Computed values

At the PET-MAD-S 1.6 (machine-learned potential) level, TaCu (R-3m) shows a G_H of 35.78 GPa, an aggregate Young's modulus Y (VRH) of 98.98 GPa, a total energy with respect to the CsCl structure type of 90.19 meV/atom, a Voigt-Reuss-Hill Poisson ratio ν_VRH of 0.383, an isotropic aggregate V_P of 3.764 km s⁻¹ and a polycrystalline shear wave velocity of 1.638 km s⁻¹.
At the HSE06 level, Ti6RuTeSe (No. 189) shows a theoretical bandgap of 0.0 eV.
Measurements on SiO2 (P43212) find a volume of 13.22 Å³/atom (293 K, diffraction). At the PET-OMat-S (machine-learned potential) level, keatite (SiO2) shows a V/N of 15 Å3/atom.
At the r2SCAN-L level, PtAlIn (No. 129) (+1.5% uniaxial strain parallel to [100]) shows a density of states within about 0.2 eV of the Fermi energy of 0.392 states/eV per atom, an energy relative to the unstrained structure of 1.109 meV/atom and a σ (uniaxial, tension positive) of 1.396 GPa.
According to PBEsol, CrVZrN3 (No. 156) (-0.75% (0001) biaxial strain) has a strain perpendicular to the (0001) plane of 0.657 %.
At the PBEsol level, cubic Laves phase UAl2 (under uniaxial strain of +3% in the [001] direction, other dimensions fixed) shows a net magnetization of 0.8 μB/atom.
At the HSE06+D3 level, monoclinic benzene (C6H6) (+3% (001) biaxial strain) shows an electron effective mass of 1.39 m_e.
According to PBEsol, Ag2MnSiS4 (No. 121) (120° magnetic spiral) has a maximum site-projected spin moment of 3.958 μ_B and an energy difference ΔE with respect to the FM-initialised solution of -13.80 meV per Mn atom.